Simulation summary

When Cr3W2Ta3N4 (#99) (P = 4 GPa) is calculated with PBE, the atomic volume is 11.3 Å³ per atom. When ordered ZnS0.5Se0.5 (#115) is calculated with LDA (remark: without LO-TO splitting), the ω_max(Γ) is 298 cm⁻¹. We ran PBEsol on Pb3HfZr2O9 (P3m1) (-1.5% biaxial strain in the (0001) plane) (remark: without LO-TO splitting) and found that its ω_max(Γ) is 806 cm⁻¹. We ran PBE+D3(BJ) on In3NPAs (#156) (+0.75% uniaxial deformation along [0001]) and found that its density of states N(E) averaged over approximately E_F ± 0.2 eV is 0.124 states/eV per atom, its energy difference ΔE with respect to the unstrained lattice is 0.462 meV per atom and its σ_uniaxial (tensile > 0) is 0.816 GPa. We ran PET-OMAD-S (machine-learned potential) on InBSb2 (P-4m2) and found that its atomic volume is 25.2 Å³ per atom. When HfTi3O8 (Pm) is calculated with PET-OMat-S (machine-learned potential), the atomic volume is 18.0 Å³ per atom. When CoNiCu (Imm2) (-1.5% biaxial strain in the (100) plane) is calculated with EAM (force field), the energy difference ΔE with respect to the unstrained lattice is 5.071 meV per atom and the half-trace of the in-plane stress tensor (compression negative) is -4.898 GPa. When ordered Na0.5Li0.5AgIn2S4 (#5) (under biaxial strain of +3% in the (001) plane) is calculated with PBEsol+D3(BJ), the theoretical minimum vertical band gap is 0.997 eV. When LiNbO2 (P63/mmc) is measured, the volume is 9.66 Å³/atom (diffraction). When LiNbO2 (P63/mmc) is calculated with r2SCAN, the atomic volume is 9.5 Å³ per atom. When Al2GaN2As (#8) is calculated with PBEsol, the average of the 4 shortest interatomic distances from the N site is 1.992 angstrom. When ordered In0.5Sc0.25Al0.25N (#156) is calculated with PBE, the conduction-band effective mass is 0.18 mₑ. When Bi2Cd3S2Cl8 (#12) is calculated with LDA, the E_f is -1.19 eV atom⁻¹. When Si4CSn3 (#6) (P = 2 GPa) is calculated with r2SCAN, the atomic volume is 21.4 Å³ per atom. We ran PBE on Fe2Pd3Co (#38) and found that its atomic volume is 13.8 Å³ per atom. We ran PET-OMat-S (machine-learned potential) on ZrAl2 (Fd-3m) and found that its longitudinal wave speed c_L in a polycrystal is 7.010 km s⁻¹, its polycrystalline shear wave velocity is 4.316 km s⁻¹ and its Debye temperature (elastic) is 543.5 K. We ran PBE on NiPdPtFe (#25) (under biaxial strain of +2.4% in the (001) plane) and found that its atomic volume is 13.9 Å³ per atom. We ran MACE-MPA-0 (machine-learned potential) on Nb3C2 (#62) and found that its VRH shear modulus G is 93.49 GPa, its VRH Young's modulus is 249.3 GPa, its polycrystalline Poisson's ratio ν (Hill average) is 0.333, its longitudinal wave speed c_L in a polycrystal is 6.828 km s⁻¹, its polycrystalline shear wave velocity is 3.413 km s⁻¹ and its Debye temperature (elastic) is 490.8 K. We ran PBE on CsOs2S6 (Fd-3m) and found that its lattice constant a is 12.16 angstrom, its calculated density is 5.210 g cm⁻³ and its average nearest-neighbor distance is 2.487 angstrom. When rhombohedral double perovskite TaBiBa2O6 (under biaxial strain of +1% in the (0001) plane) is calculated with LDA, the conduction-band effective mass is 0.47 mₑ. When MoLiCsSe4 (#216) is calculated with RPBE, the lowest ω_opt(Γ) (< 0 if imaginary) is -38.01 cm⁻¹. We ran r2SCAN+rVV10 on In2AuCo (#65) (remark: doubtful: the average over energy may be far from the value at the Fermi level itself, and can even change the other way) and found that its density of states N(E) averaged over approximately E_F ± 0.4 eV is 0.402 states/eV per atom and its spin polarisation near the Fermi level is -27.84 %. We ran PBEsol on NbTaInYO8 (#3) and found that its orientationally averaged effective hole mass (harmonic average) is 1.844 mₑ. When CoMnLaGe2 (#119) is calculated with PET-OMat-S (machine-learned potential) (remark: not the ground state), the lowest ω_opt(Γ) (< 0 if imaginary) is 102.1 cm⁻¹. When NiCo4Si10 (#71) is calculated with GFN1-xTB (tight binding), the atomic volume is 13.8 Å³ per atom. When TaCu (#63) is calculated with PET-MAD-S 1.6 (machine-learned potential) (remark: doubtful: it relaxed to a cell whose proportions differ from the given one's by over 8%), the E_f is 0.07 eV atom⁻¹. When Fe2MoB4 (#71) (+1.5% uniaxial deformation along [001]) is calculated with PBEsol, the density of states N(E) averaged over approximately E_F ± 0.2 eV is 0.545 states/eV per atom, the spin polarisation near the Fermi level is -63.46 %, the largest atomic spin magnetic moment is 0.747 μ_B, the energy difference ΔE with respect to the unstrained lattice is 2.724 meV per atom and the σ_uniaxial (tensile > 0) is 7.065 GPa. Measurements on Ni2Fe (alloy, Fm-3m) find a saturation moment per atom of 1.444 μB (2 K, SQUID). We ran LAK on Ni2Fe (#139) and found that its magnetization M is 1.45 μ_B/atom. When AlNi2Ag (#216) (P = 3 GPa) is calculated with CHGNet 0.3.0 (machine-learned potential), the atomic volume is 12.8 Å³ per atom. We ran LDA (VWN) on PtCo2Fe (#25) and found that its density of states N(E) averaged over approximately E_F ± 0.2 eV is 0.978 states/eV per atom, its mean Fermi velocity ⟨v_F⟩ is 2.524 10⁵ m/s, its spin polarisation near the Fermi level is -45.32 % and its largest atomic spin magnetic moment is 2.666 μ_B. We ran RPBE+U on AlFeLa2O6 (#123) (P = 3 GPa) and found that its magnetization M is 0.50 μ_B/atom. When rock salt indium nitride is calculated with optB86b-vdW, the density of states N(E) averaged over approximately E_F ± 0.2 eV is 0.021 states/eV per atom. When rock salt germanium carbide (#225) is calculated with PBEsol, the density of states N(E) averaged over approximately E_F ± 0.2 eV is 0.421 states/eV per atom, the mean Fermi velocity ⟨v_F⟩ is 7.005 10⁵ m/s and the relative energy E_rel (reference: R3m structure) is 791.3 meV per atom.